DFT results

Q: What does HSE06 give for silicon substituting for germanium (Si_Ge) in zinc orthogermanate (Zn2GeO4) (I4_1/amd) (1 of 4 replaced)?
A: The calculated largest gap near EF is 3.619 eV and the calculated gap between the highest occupied and lowest unoccupied levels is 3.619 eV.
When undoped Zn2GeO4 (R-3) is measured, the band gap is 4.4 eV (powder, diffuse reflectance).

Q: What does r2SCAN0 give for sulfur substituting for chlorine (S_Cl) in Fr2SiCl6 (Fm-3m) (1 of 24 replaced) (remark: doubtful)?
A: The calculated largest gap near EF is 2.971 eV.

Q: What does HSE06 give for a neutral lead vacancy (V_Pb) (site 6 of 7) in Pb7S3SeTe3 (Cm) (42-atom simulation cell)?
A: The calculated largest gap near EF is 1.046 eV and the calculated gap between the highest occupied and lowest unoccupied levels is 0.000 eV.

Q: What does HSE06 give for a neutral hafnium vacancy (V_Hf) (site 2 of 2) in a sheet of Hf2ZrS4Se2 (36-atom simulation cell) (remark: doubtful: a hybrid seldom loses a moment, so this one has probably kept a false state from its start)?
A: The calculated largest gap near EF is 1.153 eV, the M_tot per cell is 0.000 μ_B and the maximum local spin moment is 0.295 μ_B.